Simulation summary

Task: estimate the LDA result for Ag2BiO3 in Pnn2.
Answer: calculated width of the largest electronic gap close to E$_{F}$ 0.957 eV and calculated HOMO-LUMO gap 0.689 eV
Experiment gives it an optical gap of 1.25 eV (roughly, at an unstated temperature, by spectroscopic ellipsometry, on a polycrystal).

Task: estimate the DD-RSH-CAM result for hafnium germanate in I4$_{1}$/a.
Answer: calculated width of the largest electronic gap close to E$_{F}$ 7.617 eV and calculated HOMO-LUMO gap 7.617 eV

Q: What does HSE give for Ga incorporated on the Cd sublattice (GaCd) (site 4 of 4) in Cd$_{4}$Hg$_{3}$S$_{6}$Se in Cm (12.5% Ga)?
A: The calculated width of the largest electronic gap close to E$_{F}$ is 0.851 eV and the calculated HOMO-LUMO gap is 0.000 eV.

Q: What does GW (G0W0 from r2SCAN) give for Ru substituting for Si in beta-Y2Si2O7 in C2/m (1 in 6)?
A: The calculated width of the largest electronic gap close to E$_{F}$ is 3.644 eV and the calculated HOMO-LUMO gap is 3.644 eV.

Q: What does HSE give for a neutral P vacancy (VP) (site 6 of 6) in Ga$_{7}$P$_{6}$As in Cm (28-atom cell)?
A: The calculated width of the largest electronic gap close to E$_{F}$ is 0.733 eV and the calculated HOMO-LUMO gap is 0.000 eV.

Q: What does DD-PBE0 give for a neutral Zn vacancy (VZn) (site 1 of 4) in Mg$_{2}$CdZn$_{4}$O$_{7}$ in R3m (42-atom cell)?
A: The calculated width of the largest electronic gap close to E$_{F}$ is 0.945 eV, the total magnetic moment per cell is 2 μB and the maximum spin magnetic moment on a single atom is 0.661 μB.

Q: What does HSE give for a neutral O self-interstitial (O$_{\mathrm{i}}$) in KVS$_{2}$O$_{8}$ in R-3 (36-atom cell) (remark: doubtful)?
A: The calculated width of the largest electronic gap close to E$_{F}$ is 1.197 eV.

Task: estimate the HSE result for Nb incorporated on the Te sublattice (NbTe) (6-fold site) in Te$_{4}$O$_{9}$ in R-3 (1 in 8) (remark: doubtful: a missing or small moment may come from starting with too little spin, or none).
Answer: calculated width of the largest electronic gap close to E$_{F}$ 3.474 eV, calculated HOMO-LUMO gap 0.000 eV, total magnetic moment per cell 0.000 μB and maximum spin magnetic moment on a single atom 0.000 μB

Task: estimate the DSH result for pyrite-type cadmium peroxide.
Answer: calculated width of the largest electronic gap close to E$_{F}$ 4.158 eV and calculated HOMO-LUMO gap 4.158 eV

Task: estimate the HSE result for a neutral Zr vacancy (VZr) in potassium hexafluorozirconate in C2/c (54-atom cell).
Answer: calculated width of the largest electronic gap close to E$_{F}$ 4.135 eV and calculated HOMO-LUMO gap 4.135 eV

Q: What does BLYP give for a neutral Tl-on-Br antisite in TlCdAsBr6 in P312 (27-atom cell)?
A: The calculated width of the largest electronic gap close to E$_{F}$ is 1.101 eV and the calculated HOMO-LUMO gap is 1.070 eV.

Q: What does HSE give for Te incorporated on the As sublattice (TeAs) (site 1 of 4) in GaAl$_{4}$NAs$_{4}$ in Cm (1 in 20)?
A: The calculated width of the largest electronic gap close to E$_{F}$ is 1.147 eV and the calculated HOMO-LUMO gap is 0.000 eV.

Task: estimate the TASK result for a neutral Zr interstitial in Zr2N2O in I4/mmm (25-atom cell) (remark: doubtful: the moment doesn't fit the electron count, so bands are partly filled on this k-mesh).
Answer: calculated width of the largest electronic gap close to E$_{F}$ 1.607 eV and calculated HOMO-LUMO gap 0.000 eV

Q: What does HSE give for the francium silver indium chloride Fr₂AgInCl₆ in Fm3̄m, no. 225?
A: The calculated width of the largest electronic gap close to E$_{F}$ is 2.454 eV and the calculated HOMO-LUMO gap is 2.454 eV.

Q: What does r2SCAN+SOC give for Ge$_{5}$Si$_{11}$ in P3m1?
A: The calculated width of the largest electronic gap close to E$_{F}$ is 0.433 eV and the calculated HOMO-LUMO gap is 0.433 eV.

Q: What does r²SCAN give for a neutral N vacancy (VN) (site 6 of 8) in SnGe$_{2}$Si$_{3}$N$_{8}$ in Pm (28-atom cell) (remark: doubtful)?
A: The calculated width of the largest electronic gap close to E$_{F}$ is 0.500 eV.

Q: What does HSE give for Sr incorporated on the K sublattice (SrK) in KNaLi$_{2}$S$_{2}$ in P4mm (1 in 4)?
A: The calculated width of the largest electronic gap close to E$_{F}$ is 3.340 eV and the calculated HOMO-LUMO gap is 0.000 eV.

Task: estimate the r²SCAN result for a neutral F vacancy (VF) (site 2 of 3) in Mn$_{3}$ZnF$_{8}$ in C222 (36-atom cell) (remark: not the ground state; doubtful).
Answer: calculated width of the largest electronic gap close to E$_{F}$ 0.745 eV

Task: estimate the HSE result for Sb incorporated on the Zn sublattice (SbZn) in orthorhombic copper zinc silicon selenide (1 in 4).
Answer: calculated width of the largest electronic gap close to E$_{F}$ 0.820 eV, calculated HOMO-LUMO gap 0.820 eV, total magnetic moment per cell 1 μB and maximum spin magnetic moment on a single atom 0.353 μB
Experimentally, undoped Cu2ZnSiSe4 (wurtz-stannite, Pmn21) has a band gap of 2.2 eV (indirect, E parallel to c, extrapolated to 0 K).

Task: estimate the r²SCAN result for Br substituting for O in 2H-YCuO2 in P63/mmc (1 in 16).
Answer: calculated width of the largest electronic gap close to E$_{F}$ 1.257 eV and calculated HOMO-LUMO gap 0.380 eV
In experiments on undoped YCuO2 (phase not stated), the optical gap is 3.5 eV.

Task: estimate the HISS result for In incorporated on the Ga sublattice (InGa) in GaAl$_{3}$P$_{3}$Sb in P3m1 (1 in 4).
Answer: calculated width of the largest electronic gap close to E$_{F}$ 0.960 eV and calculated HOMO-LUMO gap 0.960 eV

Task: estimate the B1WC result for a neutral Sc-on-Cu antisite (ScCu) in Ba$_{3}$Sc$_{2}$Cu$_{2}$O$_{5}$S$_{2}$ in I4/mmm (28-atom cell) (remark: doubtful: the moment doesn't fit the electron count, so bands are partly filled on this k-mesh).
Answer: calculated width of the largest electronic gap close to E$_{F}$ 2.390 eV, calculated HOMO-LUMO gap 0.000 eV, total magnetic moment per cell 1 μB and maximum spin magnetic moment on a single atom 0.340 μB
Measurements on undoped Ba3Sc2Cu2O5S2 (I4/mmm) find a band gap of 3.27 eV (powder, diffuse reflectance).

Q: What does r²SCAN give for a 2D slab of sodium hexachloropalladate(IV)?
A: The calculated width of the largest electronic gap close to E$_{F}$ is 2.100 eV and the calculated HOMO-LUMO gap is 2.100 eV.

Q: What does DD-r2SCANH give for PbCO2Cl in C2/m?
A: The calculated width of the largest electronic gap close to E$_{F}$ is 5.547 eV and the calculated HOMO-LUMO gap is 5.547 eV.